Simulation summary

Task: estimate the vdW-DF-cx result for L12 trinickel silicide.
Answer: elastic constant C33 335 GPa, elastic constant C44 143 GPa and elastic constant C66 143 GPa

Task: estimate the vdW-DF-cx result for barium manganese fluoride in Cmc2₁, orthorhombic.
Answer: volume 15.8 Å³ per atom
In the lab, BaMnF4 (Cmc21) shows a volume of 15.93 Å³/atom (245 K, diffraction).

Q: What does revPBE+D3 give for monoclinic germanium phosphide?
A: The lattice constant a is 14.059 Å, the lattice constant b is 3.667 Å, the lattice constant c is 8.839 Å and the cell angle β is 95.90 degrees.
Experimentally, GeP (C2/m) has a = 15.14, b = 3.638, c = 9.19 Å (on the paper's own axes).

Q: What does revPBE give for PrLuSe3 in Cmcm?
A: The formation energy is -1.80 eV per atom.

Task: estimate the r2SCAN meta-GGA result for uranium dioxide in Fm3̄m, cubic.
Answer: formation energy -3.67 eV per atom
Measurements on it find a formation enthalpy of -1084 kJ/mol, or -3.745 eV/atom (CaF2 type, 298 K).

Q: What does revPBE give for diaspore (aluminum oxyhydroxide)?
A: The bulk modulus is 128 GPa.
As measured, it has a bulk modulus of 145.3 GPa (ultrasonics by Haussühl).

Task: estimate the LAK result for lanthanum orthoferrite (LaFeO₃) (r2SCAN+U relaxed structure).
Answer: theoretical least direct gap 2.16 eV

Task: estimate the r2SCAN+D3, Reuss's bound, as under hydrostatic pressure result for bismuthinite (bismuth sulfide).
Answer: bulk modulus 33 GPa
Measurements on it find a bulk modulus of 36.6 GPa.